Calculated properties

RhTeI (C2/m) by r2SCAN+rVV10 -> ΔHf -0.42 eV/atom
L12 InLa3 by r2SCAN+rVV10 -> mean atomic volume 32.0 Å^3/atom; vs experiment: volume = 32.88 Å³/atom (diffraction)
10 nm layer of Ga22In14N36:Ba by VASP (PBE+U) -> trap energy measured from the top of the valence band 1.015 eV, electron capture barrier 0.112 eV, log10 of the Shockley–Read–Hall lifetime -8.76 s, internal quantum efficiency η_int at J = 1000 A·cm⁻² 13.5 %
MoSe2: monolayer MoSe2 with 1 F, 2 Mo, 1 O and 2 H added, structure 701e43 by our DFT code (PBEsol) -> energy relative to the starting structure -0.85 eV
hydrogen at 475 °C in tungsten with 8 vacancies per million lattice sites by PBE -> migration energy 0.159 eV, trap binding energy (EB) 1.29 eV
PbF4 (I41/amd) by optB86b-vdW -> ΔHf -1.93 eV/atom; vs experiment: PbF4 (I4/mmm): formation enthalpy = -225.1 kcal/mol (single crystal, 298 K)
Bi2PbS4 (R-3m) by r2SCAN+rVV10 -> crystal density 6.83 g/cm^3, decomposition energy (negative if stable) 28 meV/atom, cohesive energy (E_coh) 3.40 eV/atom; vs experiment: Bi2PbS4 (galenabismuthite, Pnma): density = 7.04 g/cm³ (298 K)
Pt3Tl (Pm-3m) by r2SCAN+rVV10 -> mean atomic volume 16.5 Å^3/atom
Bi2Pb2Te5 (P-3m1) by r2SCAN -> crystal density 7.41 g/cm^3, cohesive energy (E_coh) 2.71 eV/atom, D(EF) 0.063 per eV per atom; vs experiment: Bi2Pb2Te5 (Pb2Bi2Se5 type, P-3m1): density = 8.1 g/cm³ (film, from lattice parameters, electron diffraction)
Ge, doped with 10^20.1 cm⁻³ Ga, grown at 800 °C by VASP (PBEsol) (remark: an upper limit) -> base-10 logarithm of the compensating charge per cubic centimeter 12
Si: the Si(001) surface with 2 Cl and 1 O added, structure ccdd25 by our DFT code (PBEsol) -> energy relative to the starting structure -1.28 eV
GdLiO2 (R-3m) by r2SCAN -> net magnetic moment μ 0.00 μB/atom
950 °C-grown CuGaSe2 + 27% CuGaS2 alloy (anion share 0.9, Cu share 0.9, Na dopant at 10^18 atoms/cm³) by our DFT code (r2SCAN) -> base-10 logarithm of the compensating charge per cubic centimeter 18.05, chemical potential excess over saturation -0.415 eV
La (Im-3m), (100) facet by r2SCAN -> specific surface energy 0.65 J m-2
Cl–Si–(μ-O)–Si(NH)(O)–F dimer configuration with +2% applied strain by PBE -> strain and steric energy penalty 0.40 eV per dimer, IP 5.75 eV
PtSi3Sm (I4mm) by r2SCAN (remark: 4f levels left out) -> theoretical band gap 0.00 eV